Calculated properties

Compound, Space group, System, Theory, Result, observed
CoPtGe, F-43m, on the lattice of RhPtGe, PET-OMat-S (machine-learned potential), lowest optical phonon at the zone centre (negative if imaginary) 154.5 cm⁻¹, -
wurtzite CdSe, -, +1% biaxial strain in the (10-10) plane, vdW-DF, volume 31 Å³ per atom, unstrained CdSe (P63mc): volume 28.05 Å³/atom (diffraction)
ordered Zn0.5Cd0.25Hg0.25S0.75Se0.25, Pm, -, PBEsol, bulk modulus 65 GPa, -
BaCdIn3, I-4m2, -1% uniaxial strain along [100], r2SCAN, lattice constant c 12.41 Å; density 6.740 g/cm³; mean distance to the nearest neighbour 3.064 Å; shortest distance from Ba to its first shell of neighbours 3.719 Å; longest distance from Ba to its first shell of neighbours 3.956 Å; mean transverse strain 0.230 %, -
TeSbBr, P3m1, on the lattice of TeAsBr, r2SCAN+D3(BJ), lowest optical phonon at the zone centre (negative if imaginary) 84.94 cm⁻¹, -
Ti2CuC, P63/mmc, -, SevenNet-l3i5 (machine-learned potential), elastic constant C44 67.27 GPa; Poisson's ratio (Hill average) 0.292; longitudinal speed of sound in a polycrystal 6.290 km/s; transverse speed of sound in a polycrystal 3.411 km/s; elastic Debye temperature 481.6 K, -
Co3PtN, Pm-3m, -2% biaxial strain in the (001) plane, PBEsol, lowest optical phonon at the zone centre (negative if imaginary) 73.76 cm⁻¹, -
Hf2SnSSe5, P3m1, -, vdW-DF2, hole mass (harmonic mean over directions) 0.328 m_e; shear modulus (Hill average) 16.08 GPa; Young's modulus (Hill average) 40.46 GPa; elastic constant C11 98.48 GPa; elastic constant C12 22.03 GPa, -